When gallium(III) phosphide (GaP) in R-3m (+2.4% biaxial strain in the (0001) plane) is calculated with HSE06@PBE, the calculated band gap is 1.57 eV. Experiment gives unstrained GaP (phase not stated) a band gap of 2.3 eV (indirect, approximate). We ran GGA-PBEsol on γ-titanium aluminide in P4/mmm (+2% uniaxial strain along [100]) (remark: without LO-TO splitting) and found that its ω_max(Γ) is 310 1/cm. We ran SCAN on Cd8S3Te5 in P3m1 and found that its calculated band gap is 0.37 eV. When KLaSnRuO6 in F-43m is calculated with GGA-PBEsol, the electronic density of states near the Fermi level (within about 0.2 eV) is 0.412 states/eV per atom, the spin polarization near the Fermi level is -91.44 % and the maximum site-projected spin moment is 1.340 Bohr magnetons. When In3AlP3As in P3m1 (+1.5% uniaxial strain along [0001]) is calculated with LDA (remark: doubtful: the gap is so narrow that the bands may be inverted), the orientationally averaged effective hole mass (harmonic average) is 0.090 m₀. We ran PBE0@PBE on Ge3SO6 in Cmcm (at 1 GPa) and found that its calculated band gap is 4.69 eV. We ran LDA on Al2NP in P3m1 (at 10 GPa) and found that its volume is 13.6 Å³/atom. When HfWGa6 in C2/m is calculated with r²SCAN, the volume is 15.8 Å³/atom. When GeSb2Te4 in R-3m (-1% uniaxial strain along [1-100]) is calculated with LDA (remark: doubtful), the electronic density of states near the Fermi level (within about 0.2 eV) is 0.325 states/eV per atom. We ran LDA on Sn3SiO8 in R-3 (remark: doubtful: it includes the strain energy of another functional's geometry) and found that its heat of formation is -2.14 eV/atom. When YGaAl2N4 in P-42m (+1% uniaxial strain along [001]) is calculated with WC, the effective mass of electrons is 0.23 m₀. When Ti4NbN5 in R-3m (+1.6% uniaxial strain along [0001]) is calculated with GGA-PBEsol, the lattice constant a is 2.975 Å, the c-axis length is 37.57 Å, the crystal density is 6.132 g/cm³, the ⟨d_NN⟩ is 2.115 Å, the shortest center-to-vertex distance in the Nb coordination polyhedron is 2.199 Å and the longest Nb–neighbour distance in the first coordination sphere is 2.199 Å. We ran rev-vdW-DF2 on MoReS4 in P-6m2 and found that its electronic density of states near the Fermi level (within about 0.2 eV) is 0.618 states/eV per atom. When CoNi2Sn6 in I4/mmm is calculated with SevenNet-0 (machine-learned potential), the elastic constant C44 is 15.84 GPa. We ran GGA-PBE on KCu2NbSe4 in Ama2 and found that its calculated minimum direct energy gap is 1.451 eV. When TiTaC2 in Fd-3m is calculated with r²SCAN+rVV10, the electronic density of states near the Fermi level (within about 0.4 eV) is 0.272 states/eV per atom. We ran GGA-PBE on beta-tin(II) selenide and found that its calculated band gap is 0.23 eV. As measured, SnSe (Pnma) has a band gap of 0.9 eV (approximate). We ran LDA on orthorhombic ruthenium diboride (+1.6% biaxial strain in the (001) plane) and found that its calculated band gap is 0.00 eV. As measured, unstrained RuB2 (Pmmn) has a band gap of 0 eV (a metal, no gap). We ran GGA-PBEsol on SrCaZr2O6 in Fm-3m and found that its lowest zone-centre optic mode frequency (negative when imaginary) is -216.0 1/cm. We ran PBE+D2 on zirconium(IV) chloride (ZrCl4) in P2/c (at 6 GPa) (remark: doubtful) and found that its orientationally averaged effective hole mass (harmonic average) is 1.199 m₀. We ran GGA-PBEsol on 4H-silicon carbide in P63mc (-0.5% biaxial strain in the (10-10) plane) and found that its orientationally averaged effective hole mass (harmonic average) is 0.626 m₀, its E(ε) − E(0) is 1.132 meV per atom and its mean in-plane stress σ_∥ (positive = tensile) is -2.789 GPa. When unstrained SiC (4H, P63mc) is measured, the hole mass is 1 m_e (density-of-states). We ran MACE-MPA-0 (machine-learned potential) on rocksalt cesium fluoride (+1% biaxial strain in the (001) plane) and found that its volume is 28.6 Å³/atom. As measured, unstrained CsF (Fm-3m) has a volume of 27.11 Å³/atom (diffraction). When ordered In0.75Ga0.25Sb in R3m is calculated with optB88-vdW, the calculated band gap is 0.00 eV. When SnSi5C3Ge3 in P3m1 is calculated with GGA-PBE, the lattice constant a is 3.603 Å, the c-axis length is 18.00 Å, the crystal density is 4.210 g/cm³ and the ⟨d_NN⟩ is 2.083 Å. When HgZnTe2 in P-4m2 (-4.5% uniaxial strain along [001]) is calculated with Stillinger-Weber (force field) (remark: without LO-TO splitting), the ω_max(Γ) is 263 1/cm. When a sheet of InBCO is calculated with GGA-PBE, the effective mass of electrons is 0.52 m₀. When nickel (Ni) in I4/mmm is calculated with LDA (remark: doubtful), the electronic density of states near the Fermi level (within about 0.4 eV) is 2.189 states/eV per atom. We ran GGA-PBE on Sc2VRhSi3 in Pnma and found that its volume is 16.0 Å³/atom. We ran GGA-PBE on In2GaSb3 in C2221 and found that its lattice constant a is 6.508 Å, its cell length b is 19.44 Å, its c-axis length is 6.492 Å, its crystal density is 5.374 g/cm³ and its ⟨d_NN⟩ is 2.762 Å. We ran LDA on CuTlSe2 in I-42d (-2.25% biaxial strain in the (110) plane, other dimensions held) and found that its calculated band gap is 0.00 eV. We ran LDA on MgZn2O3 in P-3m1 (remark: doubtful: it includes the strain energy of another functional's geometry) and found that its heat of formation is -1.97 eV/atom. When Ta3W2Ru5 in P2/m (+2% biaxial strain in the (001) plane, other dimensions held) is calculated with GGA-PBE (remark: doubtful), the E(ε) − E(0) is 21.18 meV per atom.